First-principles data

At the r2SCAN+SOC level, ScPdCu (I4mm) shows an average volume per atom of 16 Å³/atom.
At the HSE06+D3(BJ) level, V3S2 (I4/mmm) (at 6 GPa) shows a calculated Eg of 0.0 eV.
At the r2SCAN meta-GGA level, TiRu (P4/mmm) shows a crystal density of 8.580 g/cm3, a mean distance to the closest neighbouring atom of 2.655 Å, a unit-cell parameter a of 3.066 Å, a c-axis length of 3.067 Å and a ⟨dNN⟩ (Ru site, 13-fold coordination) of 2.813 Å.
At the SOGGA level, aluminum niobate (P2/c) shows an energy per atom referenced to the C2/m structure of 15.05 meV/atom.
At the DFT-LDA level, TiRh2In intermetallic (P4/mmm) shows a calculated Eg of 0.0 eV.
At the mBEEF level, Zr6InGa intermetallic (Pm-3) shows a DOS near EF (about ±0.2 eV) of 1.067 states/eV per atom.
At the GGA-PBEsol level, Hg4Zn2S3Se3 (P3m1) (-2.25% biaxial strain in the (0001) plane) shows a calculated Eg of 0.0 eV.
At the WC level, SiGe (R-3m) ((11-20) plane strained biaxially by +1%) shows an average volume per atom of 22 Å³/atom.
According to GGA-PBEsol, tellurium (P3_121) (uniaxial [0001] strain of +1%) (remark: doubtful: it relaxed to a cell whose proportions differ from the given one's by over 8%) has an E_strain of 0.548 meV/atom and a uniaxial stress σ (positive in tension) of 0.562 GPa.
At the QSGW level, rock-salt sodium chloride (Fm-3m) ((110) biaxial strain, ε∥ = +2.4%, ε⊥ = 0) shows a calculated minimum direct band gap of 9.189 eV. In the lab, unstrained NaCl (rocksalt, Fm-3m) shows a band gap of 8.4 eV (80 K, direct, Γ15(3/2)-Γ1 interband threshold, optical absorption).
According to GFN1-xTB (tight binding), the hafnium vanadium nitride HfV3N4 (I4/mmm) has a wavenumber of the lowest-lying optical phonon at the Brillouin zone centre (negative if imaginary) of 48.49 cm⁻¹.
According to HSE06 hybrid DFT, SrBiS2Cl (C2/m) has a me* of 0.39 m0.
At the r2SCAN meta-GGA level, the hafnium nickel silicide HfNiSi2 (P4/nmm) shows a bulk resistivity at room temperature of 22 μΩ cm.
According to HSE06 hybrid DFT, HfWGeSi3 (P4mm) has a calculated Eg of 0.0 eV.
According to GGA-PBEsol, ScCuIn (F-43m) (remark: without LO-TO splitting) has a top zone-centre optical mode of 216 cm⁻¹.
At the r2SCAN meta-GGA level, BaCaIrAgN (Imma) ((001) plane strained biaxially by +0.5%) shows a wavenumber of the lowest-lying optical phonon at the Brillouin zone centre (negative if imaginary) of 16.00 cm⁻¹.
At the MACE-MPA-0 (machine-learned potential) level, SrCa3SiGeO8 (C2) shows a Voigt–Reuss–Hill shear modulus of 41.18 GPa, an E_Hill of 107.0 GPa, a maximum phonon frequency at Γ (simulation cell) of 857.7 cm⁻¹, an alloy formation enthalpy from the F222 parent compounds Sr4SiGeO8 and Ca4SiGeO8 of 3.351 meV/atom, a ν_VRH of 0.300 and a longitudinal sound velocity vl (polycrystalline) of 6.363 km s⁻¹.
At the HSE06 hybrid DFT level, A15 Nb3Au shows an average volume per atom of 18 Å³/atom. In experiments on Nb3Au (Pm-3n), the volume is 17.73 Å³/atom (diffraction).
According to DFT-LDA, PbGe5SiC (Pmm2) has a DOS near EF (about ±0.4 eV) of 0.121 states/eV per atom.
At the r2SCAN+rVV10 level, TaIrAl intermetallic (Imma) shows an average volume per atom of 15 Å³/atom.
According to HSE06 hybrid DFT, Hf2PtPd intermetallic (Amm2) has a DOS near EF (about ±0.2 eV) of 0.441 states/eV per atom and a ⟨vF⟩ of 4.098 10⁵ m/s.
According to r2SCAN meta-GGA, CsZn4BiAs2 (P4/mmm) has a wavenumber of the lowest-lying optical phonon at the Brillouin zone centre (negative if imaginary) of -41.55 cm⁻¹.
At the r2SCAN meta-GGA level, the barium aluminum titanium oxide BaAl2TiO6 (R-3) (remark: doubtful) shows a directional harmonic mean hole mass ⟨1/mh*⟩⁻¹ of 2.059 m0.
According to GGA-PBEsol, BeZnTeSe (P1) (remark: doubtful: it relaxed to a cell whose proportions differ from the given one's by over 8%) has a heat of formation of -0.5 eV atom⁻¹.